Calculated properties

[DFT (LDA)] Mg4ZnHgO6 [C2/m]: atomic volume = 10.2 Å3/atom
[DFT (r2SCAN)] CuAgHgGeS3Te [P1]: E_f = -0.28 eV atom⁻¹
[vdW-DF] W3Ta [R-3m]: calculated bandgap = 0.00 eV
[DFT (r2SCAN)] cubic intermetallic Co4MnFe3 [Im-3m, cubic]: atomic volume = 11.5 Å3/atom
[DFT-PBEsol] monoclinic SnO2 (tin oxide) [Cc, monoclinic] (remark: without LO-TO splitting): highest optical phonon frequency at Γ = 842 1/cm [observed: SnO2 (P42/mnm): highest zone-centre phonon = 781 cm⁻¹ (Raman)]
[DFT-PBEsol] Ta3Li2 [I4/mmm]: atomic volume = 17.1 Å3/atom
[rev-vdW-DF2] trigonal Ti3TeSe5 [P31m, trigonal]: density of electronic states g(E) within roughly 0.2 eV on either side of the Fermi level = 0.368 states/eV per atom
[HSE12] hexagonal intermetallic YZnGa [P6_3mc, hexagonal], at a pressure of 8 GPa: atomic volume = 18.5 Å3/atom
[MACE-MPA-0 (machine-learned potential)] triclinic Bi2In2S3O3 [P1, triclinic]: bulk modulus K = 67 GPa
[DFT (r2SCAN)] linzhiite (FeSi2), under biaxial strain of -2.4% in the (001) plane, other dimensions fixed: mean nearest-neighbour distance = 2.316 Å, smallest first-neighbour distance of iron = 2.317 Å, maximum first-shell bond length around iron = 2.317 Å
[DFT-PBEsol] Sr2AuN [R-3m] (remark: without LO-TO splitting): highest optical phonon frequency at Γ = 366 1/cm
[DFT-PBEsol] orthorhombic Sc4SnSiO4 [Cmmm, orthorhombic]: transverse elastic wave velocity in the polycrystal = 2.903 km/s, elastic Debye temperature θD = 384.1 K
[PBEsol+SOC] FeCN2 [P-6m2]: density of electronic states g(E) within roughly 0.4 eV on either side of the Fermi level = 0.492 states/eV per atom, max. atomic spin moment ms = 3.278 μB, largest single-atom μ_orb (magnitude) = 0.057 μB
[BEEF-vdW] HfZr2Se6 [P-31m]: maximum phonon frequency at Γ (simulation cell) = 231.3 1/cm
[SCAN+rVV10] tetragonal AsOCl [P4/nmm, tetragonal]: electron effective mass m* = 0.33 m₀
[optPBE-vdW] cubic intermetallic SrMgIn2 [Fm-3m, cubic] (remark: without LO-TO splitting): highest optical phonon frequency at Γ = 133 1/cm
[DFT (r2SCAN)] tetragonal CuCd2GaTe4 (copper cadmium gallium telluride) [I-42m, tetragonal]: lowest zone-center optical phonon frequency (negative if imaginary) = 45.02 1/cm, mean phonon thermal conductivity κph at a temperature of 300 K = 4.544 W m-1 K-1, κL perpendicular to c at 300 K = 4.608 W m-1 K-1, κL,c(300 K) = 4.416 W m-1 K-1, orientation-averaged phonon thermal conductivity at 300 K for isotopically pure material = 4.609 W m-1 K-1
[DFT-PBEsol] rhombohedral CrB3 (chromium boride) [R-3m, rhombohedral]: lowest zone-center optical phonon frequency (negative if imaginary) = 286.0 1/cm
[DFT (r2SCAN)] rhombohedral LiAgPb2I6 (lithium silver lead iodide) [R3, rhombohedral] (remark: without LO-TO splitting): highest optical phonon frequency at Γ = 164 1/cm
[TPSS] tetragonal BaSiN2 [I-42d, tetragonal]: E_f = -1.15 eV atom⁻¹
[r²SCAN+rVV10] monoclinic MgPb2SnTe4 (magnesium lead tin telluride) [P2/m, monoclinic] (remark: doubtful: the gap is so narrow that the bands may be inverted): electron effective mass m* = 0.23 m₀
[DFT (r2SCAN)] hexagonal NaScCdH6 (sodium scandium cadmium hydride) [P-6, hexagonal]: lowest zone-center optical phonon frequency (negative if imaginary) = 37.39 1/cm
[HSE12s] trigonal Sn3C (tin carbide) [P-3m1, trigonal]: density of electronic states g(E) within roughly 0.2 eV on either side of the Fermi level = 0.319 states/eV per atom
[DFT (r2SCAN)] orthorhombic intermetallic YTi2Co2 [Fmmm, orthorhombic]: density of electronic states g(E) within roughly 0.4 eV on either side of the Fermi level = 0.788 states/eV per atom
[DFT (LDA)] monoclinic AgMnO2 (silver manganese oxide) [C2/m, monoclinic], +1% equibiaxial strain in (100) (remark: not the ground state): net magnetization = 0.98 μB per atom
[r²SCAN+SOC] ZrZnGa2 [P4/mmm]: E_f = -0.53 eV atom⁻¹
[r²SCAN+SOC] hexagonal FrLuTe2 (francium lutetium telluride) [P6_3/mmc, hexagonal]: atomic volume = 39.1 Å3/atom
[DFT-PBEsol] rhombohedral Be2Zn3Se4Te [R3m, rhombohedral], -1% equibiaxial strain in (11-20): lowest zone-center optical phonon frequency (negative if imaginary) = 39.04 1/cm
[hybrid DFT (HSE06)] triclinic SnGe7Si4 [P1, triclinic]: atomic volume = 22.8 Å3/atom
[DFT (LDA)] rhombohedral ScIn2AlN4 (scandium indium aluminum nitride) [R-3m, rhombohedral]: electron effective mass m* = 0.50 m₀
[DFT (r2SCAN)] tetragonal Ti2Ag2Cu2InAl [P-4m2, tetragonal]: 300 K lattice-scattering resistivity in the basal plane = 25.29 μΩ·cm, ρph(300 K) along c = 24.27 μΩ·cm, total EPC strength λ = 0.317, electronic MFP λe (T = 300 K) = 5.745 nm
[TM] orthorhombic intermetallic MgPd2Zn [Cmmm, orthorhombic]: density of electronic states g(E) within roughly 0.2 eV on either side of the Fermi level = 0.272 states/eV per atom, ⟨vF⟩ = 8.517 10⁵ m/s